- zinc metavanadate (ZnV2O6) (Amm2, No. 38): r²SCAN cell volume per atom 15 A^3/atom [experiment: ZnV2O6 (C2): volume 11.07 Å³/atom (diffraction)]
- CsAlTe2 (C2/c, No. 15): BLYP hole conductivity effective mass (directional harmonic mean) 1.062 m_e
- KScIn2Br6 (R3), neutral In vacancy (site 1 of 2), 30-atom cell: r²SCAN largest atomic spin magnetic moment 0.157 μ_B
- ordered Cd0.6Hg0.4S0.2Te0.8 (R3m, No. 160), (11-20) face, film thickness 6.8 Å: HSE06 avg. NN distance r_NN 2.704 Å, slab thickness d between the centres of the outermost atoms 5.057 Å, shortest interatomic distance d_min 2.482 Å